formula & space group & case & method & remark & result & experiment \\
\hline
hexagonal Co3 Ni1 & P-6m2 & - & DFT-PBEsol & doubtful: differences from other cells or methods may come from unequal k-meshes, smearings or other settings & MCA energy (positive for easy-axis anisotropy) 0.016 meV per atom; K_MCA (> 0 for an easy axis) 0.244 MJ/m³ & - \\
tetragonal Mn1 Pd8 & I4/mmm & ferromagnetic & HSE12s & - & calculated VBM–CBM gap 0.00 eV & - \\
orthorhombic Ge5 Pb2 Sn1 & Pmm2 & -1.5% uniaxial deformation along [001] & DFT-HSE06 & - & N(E) within ~0.2 eV of EF 0.082 states/eV per atom & - \\
Cs2AgGeBr5Cl & I4mm & - & LAK & doubtful: it includes the strain energy of another functional's geometry & heat of formation -1.38 eV atom⁻¹ & - \\
In3Ga5As8 & R3m & R3m order with 25% unlike pairs & DFT-r2SCAN & - & volume per atom 24.9 A^3/atom & - \\
trigonal Hf1 Mo3 Se2 Te6 & P3m1 & +1.2% uniaxial deformation along [0001] & DFT-HSE06 & - & N(E) within ~0.4 eV of EF 0.129 states/eV per atom & - \\
orthorhombic Co8 Fe3 Ir3 & Cmmm & - & DFT-PBEsol & - & longest Ir–neighbour distance in the first coordination sphere 2.626 Å & - \\
tetragonal Cl5 F1 K2 Tc1 & I4mm & - & DFT-PBEsol & - & N(E) within ~0.2 eV of EF 1.296 states/eV per atom & - \\
tetragonal Co1 Ir1 Lu2 & P4/mmm & keeping the Sc₂IrCo lattice & DFT-PBEsol & - & net magnetic moment μ 0.06 μB/atom & - \\
tetragonal B3 N5 Sb2 & I-4m2 & - & DFT-r2SCAN & - & N(E) within ~0.2 eV of EF 0.120 states/eV per atom & - \\
monoclinic Co1 Pd6 Pt1 Si8 & Pm & keeping the CoPtNi₆Si₈ lattice & DFT-r2SCAN & - & calculated VBM–CBM gap 0.00 eV & - \\
monoclinic C4 Hf1 W2 Zr1 & P2/m & - & DFT-PBEsol & - & volume per atom 11.2 A^3/atom & - \\
monoclinic C₂₈H₂₀F₄N₆ & P2₁/m & at 3 GPa & r2SCAN+D3(BJ) & doubtful: the cell isn't fully relaxed & calculated VBM–CBM gap 0.12 eV & C28H20F4N6 (P21/m) at ambient pressure: optical gap 0.81 eV (optical charge-transfer band) \\
cubic As1 Cs1 Na2 & Fm-3m & - & PBEsol+D3 & - & electron effective mass m* 0.08 m₀ & - \\
GeSb2Se4 & - & sheet & DFT-r2SCAN & doubtful & EA 4.63 eV & - \\
Sr5SSe4 & Immm & on the lattice of Ba5SSe4 & DFT-HSE06 & - & calculated Eg (direct) 3.216 eV & - \\